{"compound": "Zr2SSe2Te", "system": "freestanding sheet, +1% equibiaxial in-plane strain", "method": "GGA-PBE", "calculated band gap [eV]": 0.00}
{"compound": "hexagonal lanthanum oxysulfide", "space_group": "P-3m1", "system": "ε_[0001] = +2.4%, uniaxial", "experimental value": "unstrained La2O2S (P-3m1): volume = 19.70 Å³/atom (diffraction)", "method": "MACE-MPA-0 (machine-learned potential)", "volume [Å³/atom]": 20.1}
{"compound": "gallium(III) phosphide (GaP)", "system": "ε_[110] = +2%, uniaxial", "experimental value": "unstrained GaP (F-43m): volume = 20.24 Å³/atom (diffraction)", "method": "PET-OMat-S (machine-learned potential)", "volume [Å³/atom]": 21.1}
{"compound": "SnGeSe2", "system": "sheet", "method": "DFT-LDA", "calculated band gap [eV]": 0.78}
{"compound": "cubic iron monosilicide (FeSi)", "space_group": "Fm-3m", "experimental value": "FeSi (phase not stated): saturation moment per atom = 0.1 μB (5 K, disordered alloy, per Fe atom, magnetisation measurements)", "method": "revPBE", "remark": "not the ground state", "net magnetic moment [μB/atom]": 0.58}
{"compound": "orthorhombic WTa3O8", "space_group": "Cmmm", "method": "GGA-PBE", "formation energy [eV/atom]": -2.39}
{"compound": "Ca2CuSbO4", "space_group": "P4/mmm", "method": "MACE-MPA-0 (machine-learned potential)", "shear modulus (Hill average) [GPa]": 36.88, "Young's modulus (Hill average) [GPa]": 97.64, "elastic constant C11 [GPa]": 245.5, "elastic constant C12 [GPa]": 113.2, "elastic constant C13 [GPa]": 26.73, "elastic constant C33 [GPa]": 110.5}
{"compound": "rhombohedral InSc3O6", "space_group": "R3", "method": "LAK", "calculated smallest direct gap [eV]": 4.637}
{"compound": "tetragonal AgScTe2", "space_group": "P4/mmm", "system": "at 1 GPa", "method": "HSE06 hybrid DFT", "calculated band gap [eV]": 0.00}
{"compound": "monoclinic W5Mo3", "space_group": "P2", "system": "at 8 GPa", "method": "GGA-PBE", "volume [Å³/atom]": 15.6}
{"compound": "orthorhombic SnGeSi2O8", "space_group": "Cmm2", "system": "biaxial ε_∥ = -1%, (001) plane", "method": "r2SCAN meta-GGA", "hole mass (harmonic mean over directions) [m_e]": 1.370, "energy relative to the unstrained cell [meV/atom]": 2.962, "mean in-plane stress, positive in tension [GPa]": -4.721}
{"compound": "tetragonal Ni2Al5", "space_group": "I4/mmm", "system": "under uniaxial strain of +2.4% in the [110] direction, other dimensions fixed", "method": "GGA-PBEsol", "remark": "doubtful", "energy relative to the unstrained cell [meV/atom]": 4.219}
{"compound": "hexagonal Rb3Mn2ZnF9", "space_group": "P6_3/mmc", "method": "r2SCAN meta-GGA", "net magnetic moment [μB/atom]": 0.00}
{"compound": "bcc indium", "method": "GGA-PBE", "mean distance to the nearest neighbour [Å]": 3.292, "lattice constant a [Å]": 3.802, "mean distance from the In site to its 8 nearest neighbours [Å]": 3.292}
{"compound": "trigonal K2PtC2", "space_group": "P-3m1", "system": "ε_[11-20] = +3%, uniaxial", "method": "GLLB-SC", "remark": "doubtful", "mean electron effective mass [m_e]": 0.35}
{"compound": "WSi4C5", "space_group": "R3m", "method": "PET-OMat-S (machine-learned potential)", "shear modulus (Hill average) [GPa]": 131.5, "Young's modulus (Hill average) [GPa]": 327.0, "elastic constant C11 [GPa]": 415.9, "elastic constant C12 [GPa]": 135.4, "elastic constant C13 [GPa]": 78.99, "elastic constant C33 [GPa]": 494.6}